Debye temperature: calculated and measured

### Mg5Tl2 (Ibam)
| source | value | notes |
|---|---|---|
| r²SCAN | 221 K | calculated |
| expt. | 125 K | orthorhombic, resistivity |

### famatinite-type Cu3AsSe4
| source | value | notes |
|---|---|---|
| r²SCAN | 260 K | calculated |
| expt. | 169 K | 300 K |

### CaSb2 (P21/m)
| source | value | notes |
|---|---|---|
| r²SCAN+rVV10 | 218 K | calculated |
| expt. | 231 K | single crystal, calorimetric, T³ term of the heat capacity |
| expt. | 231.3 K | monoclinic, single crystal, calorimetric, specific heat |
| expt. | 221.5 K | monoclinic CaSb2 type, ceramic, calorimetric, relaxation calorimetry |

### Y3Ni (Pnma)
| source | value | notes |
|---|---|---|
| r²SCAN | 221 K | calculated |
| expt. | 219 K | cementite Fe3C-type orthorhombic, ceramic, calorimetric, low-temperature heat capacity fit |

### C14 Laves phase LuOs2
| source | value | notes |
|---|---|---|
| r²SCAN | 237 K | calculated |
| expt. | 270 K | hexagonal Laves C14, MgZn2-type, calorimetric, low-temperature heat capacity |

### β-CoAl
| source | value | notes |
|---|---|---|
| GGA-PBEsol | 638.5 K | calculated |
| DFT-LDA | 652.7 K | calculated |
| HSE | 715.6 K | calculated |
| expt. | 630 K | calorimetric, adiabatic low-temperature calorimetry |

### trigonal Te
| source | value | notes |
|---|---|---|
| DFT-LDA | 202.6 K | calculated |
| GGA-PBE | 160.7 K | calculated |
| GGA-PBEsol | 196 K | calculated |
| expt. | 153 K | trigonal |
| expt. | 153.15 K | - |

### BaCu2SnS4 (P3121)
| source | value | notes |
|---|---|---|
| r²SCAN | 287 K | calculated |
| expt. | 275 K | from the low-temperature heat capacity, on a polycrystal |